Computed values

GaScO3(100) slab (space group C2/m), film 19.0 angstroms in thickness / GGA-PBE / electron affinity: 3.04 eV
orthorhombic InS (space group Pnnm), (001) surface, 5.9 Å film / GGA-PBEsol / computed smallest direct gap: 0.979 eV; vs experiment: bulk InS (orthorhombic, Pnnm): smallest direct gap = 2.58 eV (single crystal, 10 K, optical absorption)
heideite (FeTi2S4), (001)-oriented surface, film 5.3 angstroms in thickness / GGA-PBEsol / net moment: 0.42 μB/atom
Ge2Al2S5 (space group P-3m1), two-dimensional crystal, 2-layer / vdW-DF-C09 / computed band gap: 0.00 eV
Al2GaP2As(11-20) slab (space group P3m1), film 3.9 angstroms in thickness / PBE+D3(BJ) / ionization energy: 5.94 eV
ilmenite-type ZnGeO3 (space group R-3), neutral Ge interstitial, 40-atom cell, from the pure elements / LDA (remark: doubtful: it includes the strain energy of another functional's geometry) / defect formation energy: 4.05 eV
TaSnSe4 (space group P2/m) / PBE+D3(BJ) / volume: 24.2 Å³/atom
W2MoSi6 (space group C222) / SevenNet-l3i5 (machine-learned potential) / volume: 13.6 Å³/atom